According to GGA-PBE, the (10-10) face of trigonal Co1 Cu1 in P-3m1 (4.3 Å thick film) has a work function Φ of 3.9 eV. At the PBE+rVV10L level, the (010) face of orthorhombic Ti1 W1 in Cmmm (11.4 Å thick film) shows a work function Φ of 4.7 eV. According to r²SCAN, a (001) film of Ag2Al3 (about 10 Å thick (on the ordered crystal's own axes), with Sn for the outermost Al) has a work function Φ of 4.3 eV. According to LDA, the (010) face of orthorhombic Hf2 Ti7 in Amm2 (6.8 Å thick film) has a work function Φ of 4.5 eV. According to GGA-PBE, the (001) surface of In in I4/mmm (11.4 Å film) has a work function Φ of 3.8 eV. When In (I4/mmm) is measured, the work function is 4.12 eV. According to LDA, the (110) surface of Heusler Co2FeGe in Fm-3m (4.0 Å film) has a work function Φ of 4.8 eV. According to GGA-PBE, the (111) face of vacancy-ordered double perovskite Cs2WCl6 (6.1 Å thick film) has a work function Φ of 3.8 eV. At the GGA-PBE level, the (11-20) surface of AuInSn in R-3m (9.3 Å film) shows a work function Φ of 4.1 eV. At the rev-vdW-DF2 level, an atomically thin sheet of monoclinic Nb1 S2 Se2 Sn1 in Pm (3-layer) (remark: doubtful) shows a work function Φ of 5.6 eV. At the GGA-PBEsol level, a (11-20) thin film of Au1 Pd1 (around 7 Å thick, {110} surface in the parent cubic setting) shows a work function Φ of 5.0 eV. According to GGA-PBE, the (110) face of Mo (4.5 Å thick film) has a work function Φ of 4.4 eV. Experimentally, it has a work function of 4.95 eV ((110) face). At the r²SCAN level, the (11-20) face of hexagonal As2 Au1 Ba2 Pt1 in P-6m2 (8.9 Å thick film) shows a work function Φ of 3.4 eV. At the GGA-PBEsol level, a (0001) thin film of Ni1 Pt2 (approximately 13 Å thick, {111} in cubic notation, with iridium replacing the outermost platinum) shows a work function Φ of 5.7 eV. According to GGA-PBEsol, the (11-20) face of trigonal Ga1 Ge2 V1 in P3m1 (8.2 Å thick film) has a work function Φ of 4.5 eV. At the r²SCAN level, the (100) face of tetragonal Cr2 In1 in I4/mmm (9.0 Å thick film) shows a work function Φ of 4.1 eV. At the GGA-PBEsol level, the (110) surface of NaBi in P4/mmm (12.0 Å film) shows a work function Φ of 3.6 eV. According to r²SCAN, the (110) face of orthorhombic Ge2 Si2 Ti1 V1 in F222 (6.3 Å thick film) has a work function Φ of 4.7 eV. According to GGA-PBEsol, the (11-20) face of rhombohedral C2 Nb1 Sc1 in R-3m (4.8 Å thick film) has a work function Φ of 3.8 eV. At the LDA level, a sheet of graphite (C) in P63/mmc (5 layers) shows a work function Φ of 4.5 eV. When C (graphene, P63/mmc) is measured, the work function is 4.5 eV (monolayer, UPS). According to r²SCAN, the (010) surface of Rb2Pd3Se4 in Fddd (8.3 Å film) has a work function Φ of 4.5 eV. According to r²SCAN+rVV10, the (10-10) face of niccolite (NiAs) (6.3 Å thick film) has a work function Φ of 5.2 eV. According to r²SCAN, the (0001) face of t-Te (9.9 Å thick film) has a work function Φ of 4.7 eV. Experiment gives Te (P3121) a work function of 4.7 eV (polycrystal, preferred literature value). According to GGA-PBE, the (001) face of C54 TiSi2 (6.4 Å thick film) has a work function Φ of 3.8 eV. As measured, TiSi2 (Fddd) has a work function of 4 eV. According to RPBE, the (110) face of orthorhombic Ge1 Si1 Ti1 in F222 (4.3 Å thick film) (remark: doubtful) has a work function Φ of 3.8 eV.